{"formula": "Mn2TiS6", "sg": "No. 164", "xc": "PBEsol+DMFT", "largest long-lived d-shell local moment in the paramagnetic state [μ_B]": 2.852, "instantaneous d-shell moment (maximum over sites) [μ_B]": 3.138}
{"formula": "HgCdSTe", "sg": "R3m", "case": "+1% biaxial strain in the (0001) plane", "xc": "r2SCAN", "wavenumber of the lowest-lying optical phonon at the Brillouin zone centre (negative if imaginary) [cm⁻¹]": 20.40}
{"formula": "Sc2SiO5", "sg": "Pnma", "xc": "MACE-MPA-0 (machine-learned potential)", "formation energy [eV per atom]": -3.4}
{"formula": "NaGaPH", "sg": "P63mc", "xc": "r2SCAN", "energy at which optical absorption first reaches 10 per micrometre [eV]": 3.218, "optical reflectivity at a wavelength of 589 nm [%]": 22.45, "refractive index at a wavelength of 589 nm": 2.801, "extinction coefficient k at 589 nm": 0.000, "refractive index at a wavelength of 193 nm": 2.107, "extinction coefficient k at 193 nm": 2.065}
{"formula": "BiLi3S4", "sg": "No. 139", "xc": "optB88-vdW", "DOS near E_F (about ±0.2 eV) [states/eV per atom]": 0.752}
{"formula": "CoNi3Pd2", "sg": "P3m1", "xc": "MACE-MPA-0 (machine-learned potential)", "wavenumber of the lowest-lying optical phonon at the Brillouin zone centre (negative if imaginary) [cm⁻¹]": 57.87}
{"formula": "ordered PdS0.5Se0.5", "sg": "No. 115", "xc": "SevenNet-0 (machine-learned potential)", "wavenumber of the lowest-lying optical phonon at the Brillouin zone centre (negative if imaginary) [cm⁻¹]": 75.53}
{"formula": "YAl6BN8", "sg": "P3m1", "xc": "SCAN", "computed E_g [eV]": 3.1}
{"formula": "Ni2CrCd5O8", "sg": "No. 123", "xc": "r2SCAN", "formation energy [eV per atom]": -1.2}
{"formula": "ZnAu4Hf", "sg": "No. 12", "xc": "PBEsol", "DOS near E_F (about ±0.2 eV) [states/eV per atom]": 0.303, "G_H [GPa]": 43.97, "isotropic Young's modulus in the Voigt–Reuss–Hill (VRH) scheme [GPa]": 120.7, "ν (Hill average)": 0.373, "longitudinal acoustic velocity (polycrystalline average) [km/s]": 3.602, "speed of sound (shear waves, polycrystal) [km/s]": 1.621}
{"formula": "ordered Sn0.5Si0.5O2", "sg": "No. 149", "case": "biaxial ε_∥ = +3%, (0001) plane", "xc": "PBEsol", "E_strain [meV per atom]": 15.06, "direction-averaged in-plane stress σ_ip (positive for tension) [GPa]": 4.171}
{"formula": "SnHfO4", "sg": "No. 31", "case": "+3% [001] uniaxial strain", "xc": "r2SCAN", "first-shell O bond distance (max.) [Å]": 2.096, "avg. transverse strain ε_T [%]": -1.117}
{"formula": "C12H11Cl3CoN6", "sg": "No. 2", "case": "under 3 GPa pressure", "xc": "PBEsol+DMFT", "largest long-lived d-shell local moment in the paramagnetic state [μ_B]": 2.821, "instantaneous d-shell moment (maximum over sites) [μ_B]": 2.856}
{"formula": "RbYbSe2", "sg": "R-3m", "case": "+1% biaxial strain in the (0001) plane, other dimensions held", "xc": "mBJ", "remark": "4f levels left out", "computed E_g^dir [eV]": 3.843}
{"formula": "Al6Zn2HfY3", "sg": "No. 160", "xc": "r2SCAN", "ρ [g/cm3]": 5.378, "mean NN distance [Å]": 2.833, "unit cell dimension a [Å]": 5.466, "lattice parameter c [Å]": 26.42, "⟨d_NN⟩ (Y site, 16-fold coordination) [Å]": 3.235}
{"formula": "Sn2AuPdNi8", "sg": "No. 2", "case": "under 5 GPa pressure", "xc": "PET-OMat-S (machine-learned potential)", "volume [Å³/atom]": 13}
{"formula": "SnSc6GeS4", "sg": "No. 12", "case": "+2% [010] uniaxial strain", "xc": "r2SCAN+rVV10", "DOS near E_F (about ±0.4 eV) [states/eV per atom]": 0.503}
{"formula": "PbCsH", "sg": "No. 11", "xc": "r2SCAN", "bulk modulus B [GPa]": 11}
{"formula": "La2SSe2", "sg": "C2/m", "xc": "r2SCAN", "directionally averaged hole effective mass (harmonic mean) [m_0]": 1.534}
{"formula": "AlCuCo2", "sg": "No. 123", "case": "lattice fixed to that of Ru2CuAl", "xc": "PBEsol", "longitudinal acoustic velocity (polycrystalline average) [km/s]": 4.542, "speed of sound (shear waves, polycrystal) [km/s]": 2.481, "elastic-constant Debye temperature T_D [K]": 352.5}
{"formula": "In2CaGeO6", "sg": "No. 148", "xc": "PBEsol", "bulk modulus B [GPa]": 102}
{"formula": "RhCaP", "sg": "No. 131", "xc": "LDA", "remark": "doubtful: it includes the strain energy of another functional's geometry", "formation energy [eV per atom]": -0.5}
{"formula": "Al2GaP3", "sg": "No. 9", "case": "+2% [100] uniaxial strain", "xc": "r2SCAN", "electron effective mass m* [m_0]": 0.35}
{"formula": "InCa2", "sg": "No. 63", "xc": "HSE06", "computed E_g [eV]": 0.0}
{"formula": "Rh3TiCa2", "sg": "No. 166", "case": "biaxial ε_∥ = +2.4%, (11-20) plane", "xc": "PET-MAD-S 1.6 (machine-learned potential)", "E_strain [meV per atom]": 12.94, "direction-averaged in-plane stress σ_ip (positive for tension) [GPa]": 4.622}
{"formula": "BiMnKCl6", "sg": "No. 149", "xc": "PET-OMat-S (machine-learned potential)", "elastic tensor component C44 [GPa]": 5.43, "ν (Hill average)": 0.317, "longitudinal acoustic velocity (polycrystalline average) [km/s]": 2.737, "speed of sound (shear waves, polycrystal) [km/s]": 1.418, "elastic-constant Debye temperature T_D [K]": 149.2}
{"formula": "HfSiO4", "sg": "I41/amd", "case": "-0.75% uniaxial strain along [110]", "xc": "r2SCAN", "unit cell dimension a [Å]": 6.546, "lattice parameter c [Å]": 5.971, "ρ [g/cm3]": 7.024, "mean NN distance [Å]": 1.703, "shortest Hf–neighbor distance in the first coordination shell [Å]": 2.101, "first-shell Hf bond distance (max.) [Å]": 2.260, "measured": "unstrained HfSiO4 (tetragonal, I41/amd): density 7 g/cm³ (298 K); unstrained HfSiO4 (zircon type (hafnon), I41/amd): a = 6.573 Å (synthetic)"}
{"formula": "Li2SiTe3", "sg": "No. 44", "xc": "TM", "directionally averaged hole effective mass (harmonic mean) [m_0]": 0.707}
{"formula": "Te", "sg": "P3121", "xc": "r2SCAN", "volume [Å³/atom]": 36, "measured": "volume 33.99 Å³/atom (diffraction)"}
{"formula": "Al2Li3PdZr2", "sg": "No. 156", "xc": "PBEsol", "volume [Å³/atom]": 17}
{"formula": "V6PtAl", "sg": "Pm-3", "xc": "MACE-MPA-0 (machine-learned potential)", "remark": "without LO-TO splitting", "highest phonon wavenumber at q = 0 (without LO–TO splitting) [cm⁻¹]": 330}
{"formula": "In2AsP", "sg": "Cm", "xc": "LDA", "remark": "doubtful: it includes the strain energy of another functional's geometry", "energy relative to the Cm ordering [meV per atom]": 1.087}